{"compound": "NbZr2HfN4", "space_group": "P-6m2, no. 187", "method": "PBE", "DOS within ~0.4 eV of EF [states/eV per atom]": 0.319}
{"compound": "BiIn(11-20) surface", "space_group": "P6_3/mmc, no. 194", "system": "8.7 Å thin film", "method": "LDA", "DOS within ~0.4 eV of EF [states/eV per atom]": 0.725}
{"compound": "delta-MoN", "space_group": "P6_3mc, no. 186", "system": "neutral Mo vacancy (site 1 of 2), 32-atom supercell", "method": "PBEsol", "DOS within ~0.4 eV of EF [states/eV per atom]": 0.432}
{"compound": "CuZnO2", "space_group": "P3m1", "method": "PBEsol", "DOS within ~0.4 eV of EF [states/eV per atom]": 0.766}
{"compound": "IrLaSi3", "space_group": "I4mm, no. 107", "system": "Al atom occupying a Si lattice site (5-fold site), dopant: Al, 16.7%", "method": "LDA", "DOS within ~0.4 eV of EF [states/eV per atom]": 0.332}
{"compound": "AlTi3O6", "space_group": "R3, no. 146", "method": "vdW-DF2", "DOS within ~0.4 eV of EF [states/eV per atom]": 0.577}
{"compound": "β-Co", "experimental value": "Co (cubic close-packed (fcc), nanocrystalline, Fm-3m): ordered moment 1.8 μB (film, 21.6 nm, for Co, 300 K, SQUID magnetometry)", "method": "PBEsol", "DOS within ~0.4 eV of EF [states/eV per atom]": 1.134, "spin polarisation of the electronic states near the Fermi level [%]": -62.37, "largest on-site spin moment [Bohr magnetons]": 1.631}
{"compound": "Mo3CrC2N2", "space_group": "P-3m1, no. 164", "method": "r²SCAN", "remark": "doubtful", "DOS within ~0.4 eV of EF [states/eV per atom]": 0.380}
{"compound": "Ti2TaSe6", "system": "P atom occupying a Se lattice site (next to 3 Ti) in a sheet, dopant: P, 5.56%", "method": "LDA", "DOS within ~0.4 eV of EF [states/eV per atom]": 0.428}
{"compound": "Ag3In2Sn", "space_group": "P4/mmm", "method": "PBEsol", "DOS within ~0.4 eV of EF [states/eV per atom]": 0.363}
{"compound": "CdInSrSb2", "space_group": "P3m1, no. 156", "system": "Sn atom occupying a Sb lattice site (next to 1 Cd and 3 In), dopant: Sn, 25%", "method": "r²SCAN", "DOS within ~0.4 eV of EF [states/eV per atom]": 0.216}
{"compound": "BiBa4P", "space_group": "Cmcm, no. 63", "method": "r2SCAN+D3(BJ)", "DOS within ~0.4 eV of EF [states/eV per atom]": 0.534}
{"compound": "NbSSe", "space_group": "Pm", "system": "Bi substituting for Nb (next to 2 S and 4 Se), 25% Bi", "method": "vdW-DF-cx", "DOS within ~0.4 eV of EF [states/eV per atom]": 0.492}
{"compound": "Mo3ReS8", "space_group": "Pmm2", "system": "neutral Mo interstitial, 24-atom cell", "method": "LDA", "remark": "doubtful: the cells may differ in a second way, such as a distortion that only some of them made, so their differences needn't come from the stated change", "DOS within ~0.4 eV of EF [states/eV per atom]": 0.314}
{"compound": "Al3Ba3Si2Ge", "space_group": "R32, no. 155", "method": "r2SCAN+rVV10", "DOS within ~0.4 eV of EF [states/eV per atom]": 0.486}
{"compound": "CuAgAs2Te2", "space_group": "Pmn2_1, no. 31", "system": "Se atom occupying a Te lattice site (next to 3 Ag and 1 As), 1 out of 8", "method": "PBE", "DOS within ~0.4 eV of EF [states/eV per atom]": 0.234}
{"compound": "ordered Be5Hf0.5Zr0.5", "space_group": "P6/mmm, no. 191", "system": "neutral Be vacancy (site 3 of 3), 36-atom supercell", "method": "r2SCAN+SOC", "DOS within ~0.4 eV of EF [states/eV per atom]": 0.273}
{"compound": "SnCu3", "space_group": "P6_3/mmc, no. 194", "method": "r²SCAN", "DOS within ~0.4 eV of EF [states/eV per atom]": 0.244}
{"compound": "TiSiGe", "space_group": "F222", "system": "Nb substituting for Ti (next to 4 Ge and 6 Si), 25% Nb", "method": "r²SCAN", "DOS within ~0.4 eV of EF [states/eV per atom]": 0.280}
{"compound": "Si3C2Ge", "space_group": "I-4m2", "system": "Bi substituting for Si (next to 4 C), 1 in 15", "method": "PBE+D3", "DOS within ~0.4 eV of EF [states/eV per atom]": 0.236}
{"compound": "MoZrSe2Te2", "space_group": "P3m1, no. 156", "method": "r2SCAN+rVV10", "DOS within ~0.4 eV of EF [states/eV per atom]": 0.375}
{"compound": "Rh3Hf", "space_group": "Pm-3m, no. 221", "system": "neutral Hf-on-Rh antisite, 32-atom supercell", "method": "PBEsol", "DOS within ~0.4 eV of EF [states/eV per atom]": 0.832}
{"compound": "Ti4GeSi7", "space_group": "C2", "system": "neutral Ge-on-Si antisite (site 4 of 5), 24-atom cell", "method": "r²SCAN", "DOS within ~0.4 eV of EF [states/eV per atom]": 0.344}
{"compound": "TaSiC2", "space_group": "P3m1, no. 156", "method": "LAK", "DOS within ~0.4 eV of EF [states/eV per atom]": 0.200}